Simulation summary

TcN in P63/mmc, No. 194; PET-MAD-S 1.6 (machine-learned potential); volume: 9.6 Å³ per atom
LiPbTiH6 in I-4m2; GGA-PBE; volume: 11.6 Å³ per atom
TaAlBa2O6 in P4/mmm, No. 123; r²SCAN; volume: 12.9 Å³ per atom
GeSiO4 in F-43m, No. 216, under 5 GPa; r²SCAN; volume: 18.1 Å³ per atom
TiSnSi2O8 in Cmmm, No. 65; r²SCAN; volume: 9.5 Å³ per atom
δ-GaSe, uniaxial [11-20] strain of +1%; rev-vdW-DF2; volume: 25.1 Å³ per atom [experiment: unstrained GaSe (P63mc): volume = 24.41 Å³/atom (diffraction)]
Ti7HfSi8 in Pm, No. 6, uniaxial [010] strain of -1%; GGA-PBEsol; volume: 14.7 Å³ per atom
spinel MnSc2S4, uniaxial [001] strain of +1.6%; GGA-PBE; volume: 21.4 Å³ per atom [experiment: unstrained MnSc2S4 (Fd-3m): volume = 21.30 Å³/atom (diffraction)]